{"formula": "CaHfF6", "sg": "Fm-3m", "xc": "PBE0", "calculated electronic band gap [eV]": 10.28}
{"formula": "orthorhombic Cu3MnSe2S2", "sg": "Cmm2", "xc": "DFT-r2SCAN", "calculated electronic band gap [eV]": 0.12}
{"formula": "hexagonal Na3OI", "sg": "P6_3/mmc", "xc": "DFT-r2SCAN", "calculated electronic band gap [eV]": 0.81}
{"formula": "tetragonal Cr4SiB4", "sg": "P4_2/mmc", "case": "spin-unpolarized", "xc": "DFT-PBE", "calculated electronic band gap [eV]": 0.00}
{"formula": "monoclinic LiSmO2", "sg": "C2/m", "xc": "DFT-HSE06", "remark": "4f levels left out", "calculated electronic band gap [eV]": 3.79}
{"formula": "Tl2HfO2F2", "sg": "I4/mmm", "xc": "DFT-HSE06", "calculated electronic band gap [eV]": 4.10}
{"formula": "hexagonal hafnium nickel tin", "sg": "P-62c", "xc": "DFT-PBE", "calculated electronic band gap [eV]": 0.00, "expt.": "HfNiSn (F-43m): band gap = 0.49 eV (roughly, above 200 K, from the activation of conduction, on a single crystal)"}
{"formula": "tetragonal MnFeO2", "sg": "P4/mmm", "xc": "r²SCAN+U", "calculated electronic band gap [eV]": 1.74}